DFT results

tetragonal Cr<sub>5</sub>Ir (P4/mmm) (-3% biaxial strain in the (001) plane) was studied in MACE-MPA-0 (machine-learned potential), where its volume equals 12.1 Å³ per atom.
hexagonal W<sub>2</sub>Zr (P6<sub>3</sub>/mmc) was studied in r²SCAN, where its elastic constant C33 equals 347.3 GPa, its elastic constant C44 equals 73.24 GPa, its Poisson's ratio (Hill average) equals 0.324, its longitudinal speed of sound in a polycrystal equals 4.977 km/s, its transverse speed of sound in a polycrystal equals 2.542 km/s and its elastic Debye temperature equals 320.4 K.
Within GGA-PBEsol, tetragonal Be<sub>2</sub>Hg<sub>2</sub>Te<sub>5</sub>Zn (I-4m2) is found to have a mean electron mass of 0.08 electron masses.
cubic CrFeMn<sub>2</sub> (Fm-3m) was studied in rSCAN (remark: doubtful), where its net moment equals 1.02 μB per atom.
When SnSe2 (P-3m1) is measured, the volume is 25.74 Å³/atom (diffraction). Within rVV10, SnSe2 (P63/mmc) is found to have a volume of 26.3 Å³ per atom.
wolframite-type GaTaO4 (P2/c) (+1% biaxial strain in the (010) plane) was studied in GGA-PBEsol, where its mean electron mass equals 0.91 electron masses.
CrPt5 (Pm) (-1.2% uniaxial strain along [010]) was studied in HSE, where its net moment equals 0.00 μB per atom.
Zr4PtIn2Ga (P4mm) was studied in r²SCAN, where its computed band gap equals 0.00 eV.
In experiments on BrKO3 (trigonal, R3m), the formation enthalpy is -358 kJ/mol. Within GGA-PBEsol, monoclinic BrKO<sub>3</sub> (P2<sub>1</sub>/m) (remark: doubtful) is found to have an energy of formation of -0.75 eV per atom.
trigonal C<sub>4</sub>SiTaTi<sub>2</sub> (P3m1) (-1.5% biaxial strain in the (10-10) plane) was studied in HSE, where its volume equals 12.4 Å³ per atom.
Within MACE-MPA-0 (machine-learned potential), MgCoO2 (P4/mmm) (remark: not the ground state) is found to have a shear modulus (Hill average) of 76.00 GPa, a Young's modulus (Hill average) of 192.9 GPa, a highest zone-centre vibration of the computed cell of 456.9 cm⁻¹, a Poisson's ratio (Hill average) of 0.269, a longitudinal speed of sound in a polycrystal of 7.099 km/s and a transverse speed of sound in a polycrystal of 3.991 km/s.
Mg2ZrPbO6 (R3) was studied in RS-DDH, where its computed band gap equals 4.08 eV.
monoclinic C<sub>10</sub>H<sub>4</sub>Br<sub>2</sub>N<sub>4</sub>S<sub>4</sub> (P2<sub>1</sub>/c) (at 1 GPa) was studied in DFT-LDA, where its hole mass (harmonic mean over directions) equals 1.072 m_e.
As measured, CNb (Fm-3m) has a formation enthalpy of -141 kJ/mol. Within RPA@r2SCAN, hexagonal CNb (P6<sub>3</sub>/mmc) is found to have an energy of formation of -0.64 eV per atom.
rhombohedral NaO<sub>6</sub>SbSc<sub>2</sub> (R3) (on the lattice of NaSc2BiO6) was studied in HLE17, where its mean electron mass equals 1.08 electron masses.
cubic Ba<sub>6</sub>O<sub>8</sub>Zr (Fm-3m) was studied in HSE, where its computed band gap equals 4.03 eV.
tetragonal BGeLiO<sub>4</sub> (I-4) (+1% biaxial strain in the (110) plane) was studied in GGA-PBEsol, where its energy relative to the unstrained cell equals 0.904 meV/atom and its mean in-plane stress, positive in tension equals 1.835 GPa.
Within HSEsol, B2 AlRh (+1% biaxial strain in the (110) plane) is found to have a density of states within about 0.2 eV of the Fermi level of 0.176 states/eV per atom and a mean Fermi velocity of 8.086 10⁵ m/s.
Within HSE06@PBE, Hf3ZrO8 (P-4m2) (-1% biaxial strain in the (110) plane) is found to have a computed smallest direct gap of 6.392 eV.
Within MS0, C6H8Cl2N2Ni (P2/c) (at 6 GPa) is found to have a computed smallest direct gap of 1.371 eV.
orthorhombic SSc<sub>3</sub> (Cmcm) (+1.5% uniaxial strain along [010]) was studied in r²SCAN, where its lattice constant a equals 3.518 Å, its lattice constant b equals 11.12 Å, its lattice constant c equals 8.284 Å, its density equals 3.421 g/cm³, its mean distance to the nearest neighbour equals 2.676 Å and its shortest distance from Sc to its first shell of neighbours equals 2.673 Å.
CoAu5 (P4/mmm) was studied in GGA-PBEsol, where its energy of formation equals 0.09 eV per atom.
Experiment gives C6H6N2O5 (P21/c) at ambient pressure a volume of 10.14 Å³/atom (150 K, diffraction). monoclinic C<sub>6</sub>H<sub>6</sub>N<sub>2</sub>O<sub>5</sub> (P2<sub>1</sub>/c) (at 2 GPa) was studied in CHGNet 0.3.0+D3(BJ) (machine-learned potential), where its volume equals 8.6 Å³ per atom.
tetragonal As<sub>2</sub>CSc<sub>4</sub> (I4/mmm) was studied in r2SCAN+SOC, where its density of states within about 0.2 eV of the Fermi level equals 0.813 states/eV per atom.
Experimentally, unstrained CaCuO2 (P4/mmm) has a band gap of 1.5 eV. Within r²SCAN, orthorhombic CaCuO<sub>2</sub> (Cmmm) (+3% biaxial strain in the (010) plane, other dimensions held) is found to have a computed band gap of 0.00 eV.
monoclinic C<sub>4</sub>H<sub>10</sub>N<sub>4</sub>O<sub>2</sub> (P2<sub>1</sub>/c) (+3.6% shear strain between [010] and [001]) was studied in PET-MAD-S 1.6+D3(BJ) (machine-learned potential), where its energy relative to the unstrained cell equals 0.260 meV/atom and its shear stress equals 0.301 GPa.
Within HSE, tetragonal AlN<sub>4</sub>Sc<sub>2</sub>Y (P4mm) is found to have a density of 4.657 g/cm³, a mean distance to the nearest neighbour of 2.122 Å, a lattice constant a of 3.218 Å, a lattice constant c of 9.013 Å and a mean distance from the Y site to its 6 nearest neighbours of 2.305 Å.
rhombohedral AlBa<sub>2</sub>Ni (R3m) was studied in MACE-MPA-0 (machine-learned potential), where its shear modulus (Hill average) equals 4.67 GPa, its Young's modulus (Hill average) equals 12.56 GPa, its elastic constant C11 equals 24.33 GPa, its elastic constant C12 equals 16.01 GPa, its elastic constant C13 equals 5.63 GPa and its elastic constant C33 equals 21.23 GPa.
Within GGA-PBEsol, Ca4PdSe6 (R-3c) (remark: doubtful) is found to have a Poisson's ratio (Hill average) of 0.359, a transverse speed of sound in a polycrystal of 1.622 km/s and an elastic Debye temperature of 189.0 K.
Within PBEsol+SOC, monoclinic CrH<sub>6</sub>Li<sub>3</sub> (C2/m) is found to have a net moment of 0.30 μB per atom.
Within DFT-LDA, tetragonal Al<sub>5</sub>Co<sub>2</sub>Ni (I4mm) (+2.4% uniaxial strain along [100]) is found to have a density of states within about 0.2 eV of the Fermi level of 0.446 states/eV per atom.
In experiments on PbTe (Fm-3m), the volume is 33.61 Å³/atom (298 K, diffraction). B2 PbTe was studied in GFN1-xTB (tight binding), where its volume equals 25.5 Å³ per atom.